Simulation summary

TbYCuInC (Pmmm), superlattice with 3/3 periodicity | HSE06 | net magnetic moment 1.25 μB/atom
FePtCo2Mn4Pd4 (P1), 4 + 4 superlattice | PBEsol (remark: doubtful) | net magnetic moment 1.06 μB/atom
Ti2FeIr (Fm-3m) | PBEsol | net magnetic moment 0.19 μB/atom
Sr2MnZnO2SeS (P3m1), superlattice with 2/2 periodicity | r²SCAN | net magnetic moment 0.62 μB/atom
HfVTe4 (P-3m1), superlattice with 1/1 periodicity | LDA+SOC | net magnetic moment 0.20 μB/atom
Ti2Fe4AlGa (P4/mmm), superlattice with 1/1 periodicity | WC | net magnetic moment 0.13 μB/atom
NaCuMnTeSe (P3m1), superlattice with 1/1 periodicity | vdW-DF-C09 | net magnetic moment 1.00 μB/atom
CoPd3 (I4/mmm) | PBEsol | net magnetic moment 0.73 μB/atom; vs expt.: CoPd3 (phase not stated): saturation moment per atom 0.84 μB
CuCo2Sn (P4/mmm) | PBEsol | net magnetic moment 0.30 μB/atom
zircon-type YCrO4 | vdW-DF-cx | net magnetic moment 0.16 μB/atom
CrPt (P4/mmm) | PBEsol (remark: doubtful) | net magnetic moment 0.37 μB/atom
FeCoPt6 (Fm-3m), superlattice with 1/1 periodicity | HSE06 | net magnetic moment 1.04 μB/atom
Rb2MnBr4 (I4/mmm) | DD-r2SCANH (remark: not the ground state) | net magnetic moment 0.71 μB/atom
CoNiFeCu (Pmn21), superlattice with 2/2 periodicity | r²SCAN | net magnetic moment 1.31 μB/atom
BaEuCu2Se2F2 (P4mm), superlattice with 1/1 periodicity | MS-PBEl | net magnetic moment 0.87 μB/atom
Sc6Ru4FeCo (P4/mmm), superlattice with 2/2 periodicity | HISS | net magnetic moment 0.22 μB/atom
VSeS (P-3m1), superlattice with 4/4 periodicity | vdW-DF-cx | net magnetic moment 0.20 μB/atom
GdZn2Ge2 (I4/mmm) | BEEF-vdW | net magnetic moment 1.39 μB/atom
LiSmTe2 (R-3m) | r²SCAN (remark: doubtful: the cell isn't fully relaxed) | net magnetic moment 1.27 μB/atom
KFeO3 (Pm-3m) | PBEsol | net magnetic moment 0.78 μB/atom
rutile VO2 | PBEsol | net magnetic moment 0.33 μB/atom
LuScMn2Ru2Ge4 (C222) | HSE06 | net magnetic moment 0.63 μB/atom
USbTe (P4/nmm) | TM | net magnetic moment 0.88 μB/atom; vs expt.: saturation moment per atom 0.6433 μB (2 K, vibrating-sample magnetometry)
HfFeIr2Co2AlGa (Pm), superlattice with 2/2 periodicity | HSE06 | net magnetic moment 0.75 μB/atom
MoNi3Cu4 (P-4m2) | BLYP | net magnetic moment 0.00 μB/atom
MoAu3 (I4/mmm) | LDA | net magnetic moment 0.17 μB/atom
SrCaVO3 (P2/c), superlattice with 2/2 periodicity | r2SCAN+D3(BJ) (remark: not the ground state) | net magnetic moment 0.50 μB/atom
MnIr3 (P63/mmc) | PBEsol (remark: not the ground state) | net magnetic moment 0.40 μB/atom
SrCoPdGa (Pmm2), superlattice with 1/1 periodicity | rMS-RPBEl | net magnetic moment 0.32 μB/atom
Co2AgAl (P4/mmm) | PBEsol+SOC | net magnetic moment 0.51 μB/atom
Co3Cu (Imm2) | r2SCAN-L | net magnetic moment 1.22 μB/atom
Ti2Co4CuRh (P4/mmm), superlattice with 1/1 periodicity | r²SCAN (remark: doubtful) | net magnetic moment 0.45 μB/atom